First-principles data

Task: estimate the PET-OMat-S (machine-learned potential) result for AgAlTe2 in Pm (+1.5% uniaxial strain along [100]).
Answer: volume 28.6 Å³/atom
As measured, unstrained AgAlTe2 (I-42d) has a volume of 29.31 Å³/atom (diffraction).

Task: estimate the PBEsol result for rock-salt TiN.
Answer: volume 9.3 Å³/atom
Measurements on TiN (Fm-3m) find a volume of 9.49 Å³/atom (diffraction).

Task: estimate the TPSS result for Cr in Im-3m, No. 229.
Answer: volume 11.2 Å³/atom
Experiment gives it a volume of 11.99 Å³/atom (diffraction).

Q: What does LAK give for alpha-Sn in Fd-3m (-1% biaxial strain in the (001) plane)?
A: The volume is 37.6 Å³/atom.
When unstrained Sn (Fd-3m) is measured, the volume is 34.19 Å³/atom (diffraction).

Task: estimate the PET-MAD-S 1.6 (machine-learned potential) result for KLaHfNbO6 in F-43m, No. 216 (at a pressure of 3 GPa).
Answer: volume 13.2 Å³/atom

Q: What does SevenNet-l3i5 (machine-learned potential) give for Al3BAs4 in R3m, No. 160?
A: The volume is 21.3 Å³/atom.

Q: What does rev-vdW-DF2 give for AuO2F6 in P-1 (-1% uniaxial strain along [100])?
A: The volume is 12.9 Å³/atom.
As measured, unstrained AuO2F6 (P-1) has a volume of 13.06 Å³/atom (diffraction).

Task: estimate the SevenNet-0 (machine-learned potential) result for La2TiScO6 in P4/mmm, No. 123.
Answer: volume 12.9 Å³/atom

Task: estimate the CHGNet 0.3.0+D3(BJ) (machine-learned potential) result for GaAlP2 in P3m1, No. 156.
Answer: volume 20.1 Å³/atom

Q: What does r2SCAN give for Mn2FeSi in Fm-3m, No. 225 (remark: not the ground state; doubtful)?
A: The volume is 12.1 Å³/atom.

Task: estimate the LDA result for FeAsS in P21/c (-1% biaxial strain in the (100) plane).
Answer: volume 13.4 Å³/atom
As measured, unstrained FeAsS (P21/c) has a volume of 14.62 Å³/atom (diffraction).

Q: What does MACE-MPA-0 (machine-learned potential) give for CSi7 in Pm, No. 6?
A: The volume is 17.5 Å³/atom.